Computed values

RPBE predicts that Ta2S5 (space group C2/m, #12) has a ΔEf of -0.74 eV/atom. PBE gives Ba2BiTaO6 (space group P4/mmm, #123) a ΔEf of -2.38 eV/atom. PBEsol predicts that CoNi3Sn4 (space group P2/m, #10) has a ΔEf of -0.26 eV/atom. LAK predicts that bronze-phase TiO2 (remark: doubtful: it includes the strain energy of another functional's geometry) has a ΔEf of -3.42 eV/atom. Experiment gives TiO2 (phase not stated) a formation enthalpy of -944.7 kJ/mol (298 K). LDA gives Ga8Se5S3 (space group Cm) (remark: doubtful: it includes the strain energy of another functional's geometry) a ΔEf of -0.60 eV/atom. LDA gives ordered Sn0.25Si0.5Ge0.25O2 (space group P-4m2, #115) a ΔEf of -2.22 eV/atom. MACE-MPA-0 (machine-learned potential) predicts that ordered WHfSe0.5S0.5Te3 (space group Pm, #6) (remark: doubtful: it includes the strain energy of another functional's geometry) has a ΔEf of -0.49 eV/atom. PET-MAD-S 1.6 (machine-learned potential) gives TlGeI3 (space group Cmcm, #63) a ΔEf of -0.63 eV/atom. PET-OMAD-S (machine-learned potential) predicts that InGaAlN3 (space group Imm2) has a ΔEf of -0.66 eV/atom. PET-OMat-S (machine-learned potential) predicts that MgGeSi2N4 (space group I-4, #82) has a ΔEf of -0.69 eV/atom. PBE predicts that VSiC2 (space group P63mc, #186) (remark: doubtful: it includes the strain energy of another functional's geometry) has a ΔEf of 0.07 eV/atom. PBE+U gives FeTaO4 (space group I41md) a ΔEf of -2.66 eV/atom. revTPSS predicts that Al3PAsSb (space group P3m1, #156) (remark: doubtful: it includes the strain energy of another functional's geometry) has a ΔEf of -0.32 eV/atom. PW91 predicts that laitakarite (Bi4Se3) (remark: doubtful: it includes the strain energy of another functional's geometry) has a ΔEf of -0.29 eV/atom. optB88-vdW gives Cs4AlNbBr12 (space group R-3m, #166) a ΔEf of -1.76 eV/atom. PBE gives CdAuAlSe4 (space group R3m, #160) a ΔEf of -0.31 eV/atom. SevenNet-l3i5 (machine-learned potential) predicts that GeSc2Te4 (space group I-4m2, #119) has a ΔEf of -0.82 eV/atom. SCAN predicts that Sn3Sb4 (space group P63/m, #176) (remark: doubtful: it includes the strain energy of another functional's geometry) has a ΔEf of 0.24 eV/atom. AM05 predicts that Ag2In2SeS3 (space group C2) (remark: doubtful: it includes the strain energy of another functional's geometry) has a ΔEf of -0.38 eV/atom. LDA predicts that willemite-II Si3N4 (remark: doubtful: it includes the strain energy of another functional's geometry) has a ΔEf of -1.43 eV/atom. In experiments on Si3N4 (P63), the formation enthalpy is -828 kJ/mol (powder, 298.15 K, fluorine combustion calorimetry). LDA predicts that Ge9Si (space group I-4m2) has a ΔEf of 0.01 eV/atom. MACE-MPA-0 (machine-learned potential) gives Ba2HfO4 (space group I4/mmm, #139) a ΔEf of -3.30 eV/atom. SevenNet-l3i5 (machine-learned potential) gives PtCo3SiGe3 (space group Pm, #6) a ΔEf of -0.35 eV/atom. PET-OMat-S (machine-learned potential) predicts that W6CdSnSe6 (space group P-6, #174) has a ΔEf of -0.15 eV/atom. PBEsol gives RhPtO4 (space group Pmmm) (remark: doubtful: it includes the strain energy of another functional's geometry) a ΔEf of -0.71 eV/atom. r²SCAN predicts that SbNbO4 (space group Cmmm) (remark: doubtful: it includes the strain energy of another functional's geometry) has a ΔEf of -2.05 eV/atom. PBEsol gives MoNiP2 (space group P-3m1, #164) a ΔEf of -0.63 eV/atom. PW91 predicts that LaNiHgSi (space group Cmmm, #65) (remark: doubtful: it includes the strain energy of another functional's geometry) has a ΔEf of -0.51 eV/atom. r²SCAN gives InGa5As3Sb3 (space group P3m1, #156) (remark: doubtful: it includes the strain energy of another functional's geometry) a ΔEf of -0.29 eV/atom. PBEsol gives ordered In2S1.5Se1.5 (space group R32, #155) (remark: doubtful: it includes the strain energy of another functional's geometry) a ΔEf of -0.51 eV/atom. LDA gives NbWHf2O8 (space group Cm) (remark: doubtful: it includes the strain energy of another functional's geometry) a ΔEf of -3.13 eV/atom. rSCAN predicts that Ba2HgTeO6 (space group Fm-3m, #225) (remark: doubtful: it includes the strain energy of another functional's geometry) has a ΔEf of -1.95 eV/atom.